Simulation summary

Calculations on TaNb2C3 (P-6m2) with PET-MAD-S 1.6 (machine-learned potential) yield a Hill-averaged shear modulus G_H of 112.3 GPa, a Hill-averaged Young's modulus of 292.0 GPa, a Poisson's ratio (Hill) of 0.300, a polycrystalline P-wave velocity of 6.796 km s⁻¹, a transverse wave speed c_T in a polycrystalline solid of 3.632 km s⁻¹ and an elastic-constant Debye temperature T_D of 512.5 K.
With PET-OMAD-S (machine-learned potential), we obtain for LiH (lithium hydride) (P63/mmc) a Hill-averaged shear modulus G_H of 14.49 GPa, a Hill-averaged Young's modulus of 37.20 GPa and a Poisson's ratio (Hill) of 0.283. When LiH (Fm-3m) is measured, the shear modulus is 36.5 GPa (polycrystal, 298 K, 7Li isotope, Voigt average of single-crystal constants, ultrasound), the Young's modulus is 78.1 GPa (polycrystal, 298 K, 6Li isotope, ultrasound) and the Poisson's ratio is 0.106 (isotropic average of measured elastic constants).
With PBE+D3, we obtain for ordered Sn0.5Ge0.25Si0.25 (P-4m2) (remark: doubtful) a Hill-averaged shear modulus G_H of 29.73 GPa, a Hill-averaged Young's modulus of 74.40 GPa, an elastic constant C11 of 94.21 GPa, an elastic constant C12 of 18.86 GPa, an elastic constant C13 of 35.89 GPa and an elastic constant C33 of 78.61 GPa.
With MACE-MPA-0 (machine-learned potential), we obtain for BaPbSn2O6 (P4/mmm) a Hill-averaged shear modulus G_H of 79.00 GPa, a Hill-averaged Young's modulus of 198.8 GPa, an elastic constant C11 of 241.8 GPa, an elastic constant C12 of 85.84 GPa, an elastic constant C13 of 82.47 GPa and an elastic constant C33 of 248.3 GPa.
Calculations on zinc-blende CdSe (F-43m) with RPBE yield a Hill-averaged shear modulus G_H of 14.82 GPa, a Hill-averaged Young's modulus of 39.47 GPa, an elastic constant C11 of 50.80 GPa, an elastic constant C12 of 33.17 GPa and an elastic constant C44 of 20.99 GPa. When CdSe (F-43m) is measured, the Young's modulus is 53 GPa (film, on GaSb (211)B substrate, nanoindentation). When CdSe (P63mc) is measured, the shear modulus is 15.3 GPa.
Calculations on InGa2AlO6 (R3) with DFT (PBE) yield a Hill-averaged shear modulus G_H of 85.83 GPa, a Hill-averaged Young's modulus of 223.0 GPa, an elastic constant C11 of 341.6 GPa, an elastic constant C12 of 153.9 GPa and an elastic constant C13 of 101.4 GPa.
With PET-OMat-S (machine-learned potential), we obtain for TaTiN2 (P-6) a Hill-averaged shear modulus G_H of 152.6 GPa, a Hill-averaged Young's modulus of 382.0 GPa, an elastic constant C11 of 441.2 GPa, an elastic constant C12 of 176.9 GPa, an elastic constant C13 of 125.9 GPa and an elastic constant C33 of 575.7 GPa.
Calculations on VCo4Si10 (I4/mmm) with MACE-MPA-0 (machine-learned potential) yield a Hill-averaged shear modulus G_H of 65.63 GPa, a Hill-averaged Young's modulus of 172.7 GPa, an elastic constant C11 of 236.9 GPa, an elastic constant C12 of 87.93 GPa, an elastic constant C13 of 136.2 GPa and an elastic constant C33 of 213.8 GPa.
With MACE-MPA-0 (machine-learned potential), we obtain for ordered Ga0.5Al1.5O3 (R3) a Hill-averaged shear modulus G_H of 128.3 GPa, a Hill-averaged Young's modulus of 323.7 GPa, an elastic constant C11 of 424.2 GPa, an elastic constant C12 of 159.2 GPa, an elastic constant C13 of 117.7 GPa and an elastic constant C33 of 398.7 GPa.
Calculations on Ni2Cu3Al3 (P-6m2) with MACE-MPA-0 (machine-learned potential) yield a Hill-averaged shear modulus G_H of 53.62 GPa, a Hill-averaged Young's modulus of 141.3 GPa, an elastic constant C11 of 211.1 GPa, an elastic constant C12 of 117.0 GPa, an elastic constant C13 of 60.01 GPa and an elastic constant C33 of 269.4 GPa.
Calculations on MgSnAl4O8 (C2/m) with SevenNet-l3i5 (machine-learned potential) yield a Hill-averaged shear modulus G_H of 71.78 GPa, a Hill-averaged Young's modulus of 187.8 GPa, a Poisson's ratio (Hill) of 0.308, a polycrystalline P-wave velocity of 7.881 km s⁻¹, a transverse wave speed c_T in a polycrystalline solid of 4.152 km s⁻¹ and an elastic-constant Debye temperature T_D of 625.4 K.
Calculations on MgPbN2 (R-3m) with DFT (PBEsol) yield a Hill-averaged shear modulus G_H of 94.07 GPa, a Hill-averaged Young's modulus of 230.8 GPa, an elastic constant C11 of 303.5 GPa, an elastic constant C12 of 82.52 GPa and an elastic constant C13 of 56.14 GPa.
Calculations on hcp iridium with MEAM (force field) yield a Hill-averaged shear modulus G_H of 222.0 GPa, a Hill-averaged Young's modulus of 555.4 GPa, an E − E_fcc of 39.87 meV per atom, a Poisson's ratio (Hill) of 0.251, a polycrystalline P-wave velocity of 5.442 km s⁻¹ and a transverse wave speed c_T in a polycrystalline solid of 3.139 km s⁻¹. When Ir (Fm-3m) is measured, the Poisson's ratio is 0.26, the longitudinal speed of sound is 5.38 km/s (298 K) and the transverse speed of sound is 3.29 km/s (polycrystal). When Ir (fcc, Fm-3m) is measured, the shear modulus is 210 GPa (293 K) and the Young's modulus is 530 GPa (approximate).
With SevenNet-0 (machine-learned potential), we obtain for Ti2Mo2C3Si (P63/mmc) a Hill-averaged shear modulus G_H of 54.00 GPa, a Hill-averaged Young's modulus of 149.8 GPa, an elastic constant C11 of 262.7 GPa, an elastic constant C12 of 192.8 GPa, an elastic constant C13 of 191.2 GPa and an elastic constant C33 of 325.2 GPa.
Calculations on LaLuF6 (P2/m) with DFT (PBEsol) yield a Hill-averaged shear modulus G_H of 34.20 GPa, a Hill-averaged Young's modulus of 89.29 GPa, a Poisson's ratio (Hill) of 0.306, a polycrystalline P-wave velocity of 4.632 km s⁻¹, a transverse wave speed c_T in a polycrystalline solid of 2.451 km s⁻¹ and an elastic-constant Debye temperature T_D of 326.4 K.
With DFT (PBE), we obtain for Al2NP (P3m1) (in the Ga2NP lattice) a Hill-averaged shear modulus G_H of 52.52 GPa, a Hill-averaged Young's modulus of 131.4 GPa, an elastic constant C11 of 147.4 GPa, an elastic constant C12 of 60.92 GPa, an elastic constant C13 of 42.54 GPa and an elastic constant C33 of 210.4 GPa.
Calculations on CdMgSn2O6 (R3) with DFT (PBE) yield a Hill-averaged shear modulus G_H of 55.75 GPa, a Hill-averaged Young's modulus of 146.5 GPa, an elastic constant C11 of 255.9 GPa, an elastic constant C12 of 119.4 GPa and an elastic constant C13 of 72.70 GPa.
Calculations on rock-salt GeS (Fm-3m) with MACE-MPA-0 (machine-learned potential) yield a Hill-averaged shear modulus G_H of 32.21 GPa, a Hill-averaged Young's modulus of 83.94 GPa, an elastic constant C11 of 156.3 GPa, an elastic constant C12 of 28.44 GPa, an elastic constant C44 of 19.58 GPa and a Poisson's ratio (Hill) of 0.303.
With DFT (PBEsol), we obtain for WSn2 (P6222) a Hill-averaged shear modulus G_H of 74.99 GPa, a Hill-averaged Young's modulus of 192.2 GPa, an elastic constant C11 of 246.3 GPa, an elastic constant C12 of 78.50 GPa, an elastic constant C13 of 101.0 GPa and an elastic constant C33 of 272.7 GPa.
With optB88-vdW, we obtain for Ge3S2Se (P-3m1) a Hill-averaged shear modulus G_H of 45.74 GPa, a Hill-averaged Young's modulus of 110.3 GPa, an elastic constant C11 of 119.5 GPa, an elastic constant C12 of 26.59 GPa, an elastic constant C13 of 41.20 GPa and an elastic constant C33 of 104.8 GPa.
Calculations on Hf2V2GeSi (P4mm) with PET-OMat-S (machine-learned potential) yield a Hill-averaged shear modulus G_H of 62.37 GPa, a Hill-averaged Young's modulus of 165.3 GPa, an elastic constant C11 of 194.1 GPa, an elastic constant C12 of 175.1 GPa, an elastic constant C13 of 94.73 GPa and an elastic constant C33 of 301.6 GPa.
With PET-OMAD-S (machine-learned potential), we obtain for ordered Sn0.5Ge0.5S (P4/mmm) a Hill-averaged shear modulus G_H of 28.10 GPa, a Hill-averaged Young's modulus of 74.13 GPa, an elastic constant C11 of 104.3 GPa, an elastic constant C12 of 78.94 GPa, an elastic constant C13 of 21.41 GPa and an elastic constant C33 of 161.6 GPa.
With PET-OMat-S+D3(BJ) (machine-learned potential), we obtain for zinc-blende GaSb (F-43m) (at 4 GPa) a Hill-averaged shear modulus G_H of 29.87 GPa, a Hill-averaged Young's modulus of 78.08 GPa, an elastic constant C11 of 93.34 GPa, an elastic constant C12 of 54.34 GPa and an elastic constant C44 of 39.77 GPa. Experiment gives GaSb (F-43m) at ambient pressure a C11 of 88.34 GPa (single crystal, 300 K). Experiment gives GaSb (ZnS type, F-43m) at ambient pressure a C12 of 40.4 GPa (single crystal, adiabatic). Experiment gives GaSb (zincblende, F-43m) at ambient pressure a shear modulus of 35.4 GPa (isotropic polycrystal average), a Young's modulus of 88 GPa (isotropic polycrystal average) and a C44 of 43.3 GPa (single crystal).
Calculations on Hf2MoN3 (P-3m1) with PET-MAD-S 1.6 (machine-learned potential) yield a Hill-averaged shear modulus G_H of 95.84 GPa, a Hill-averaged Young's modulus of 254.2 GPa, an elastic constant C11 of 361.2 GPa, an elastic constant C12 of 196.8 GPa, an elastic constant C13 of 171.9 GPa and an elastic constant C33 of 386.1 GPa.
Calculations on CuZnO2 (R3m) with MACE-MPA-0 (machine-learned potential) yield a Hill-averaged shear modulus G_H of 23.05 GPa, a Hill-averaged Young's modulus of 64.96 GPa, an elastic constant C11 of 171.2 GPa, an elastic constant C12 of 106.5 GPa, an elastic constant C13 of 84.22 GPa and an elastic constant C33 of 182.0 GPa.
Calculations on TaNbC (P-3m1) with DFT (PBE) (remark: doubtful) yield a Hill-averaged shear modulus G_H of 100.2 GPa, a Hill-averaged Young's modulus of 263.9 GPa, an elastic constant C11 of 412.2 GPa, an elastic constant C12 of 162.5 GPa, an elastic constant C13 of 141.9 GPa and an elastic constant C33 of 440.2 GPa.
Calculations on HfCrCN (R3m) with MACE-MPA-0 (machine-learned potential) yield a Hill-averaged shear modulus G_H of 121.2 GPa, a Hill-averaged Young's modulus of 310.5 GPa, an elastic constant C11 of 390.9 GPa, an elastic constant C12 of 156.5 GPa, an elastic constant C13 of 153.8 GPa and an elastic constant C33 of 411.8 GPa.
Calculations on cristobalite-type BPO4 (I-4) with DFT (LDA) yield a Hill-averaged shear modulus G_H of 62.21 GPa, a Hill-averaged Young's modulus of 139.8 GPa, an elastic constant C11 of 148.3 GPa, an elastic constant C12 of -35.06 GPa and an elastic constant C13 of 51.92 GPa.
With GFN1-xTB (tight binding), we obtain for alpha-tin a Hill-averaged shear modulus G_H of 17.91 GPa, a Hill-averaged Young's modulus of 48.77 GPa, an elastic constant C11 of 74.49 GPa, an elastic constant C12 of 50.97 GPa, an elastic constant C44 of 23.74 GPa and a Poisson's ratio (Hill) of 0.362. Measurements on it find a C11 of 69 GPa (gray tin, 300 K), a C12 of 29 GPa (diamond) and a C44 of 36.2 GPa (gray tin). Measurements on Sn (I41/amd) find a Poisson's ratio of 0.33 (293 K, annealed). Measurements on Sn (tetragonal, I41/amd) find a shear modulus of 20.4 GPa (polycrystal). Measurements on Sn (β (tetragonal), I41/amd) find a Young's modulus of 44 GPa.
With SevenNet-l3i5 (machine-learned potential), we obtain for ZrMoSe8 (P422) a Hill-averaged shear modulus G_H of 17.13 GPa, a Hill-averaged Young's modulus of 43.70 GPa, an elastic constant C11 of 58.46 GPa, an elastic constant C12 of 22.10 GPa, an elastic constant C13 of 13.94 GPa and an elastic constant C33 of 75.45 GPa.
Calculations on cubic cadmium(II) fluoride with DFT (PBE) yield a Hill-averaged shear modulus G_H of 27.07 GPa, a Hill-averaged Young's modulus of 74.07 GPa, an elastic constant C11 of 163.1 GPa, an elastic constant C12 of 59.10 GPa and an elastic constant C44 of 16.92 GPa. Experimentally, it has a shear modulus of 33 GPa, a C11 of 184 GPa (fluorite, single crystal, 295 K), a C12 of 66.2 GPa (fluorite, single crystal, 295 K) and a C44 of 21.8 GPa.
Calculations on Co (Fd-3m) with PET-OMat-S (machine-learned potential) yield a Hill-averaged shear modulus G_H of 77.56 GPa, a Hill-averaged Young's modulus of 202.4 GPa and an E − E_hcp of 205.9 meV per atom. In the lab, Co (P63/mmc) shows a shear modulus of 77.5 GPa (0 K) and a Young's modulus of 210 GPa (298 K).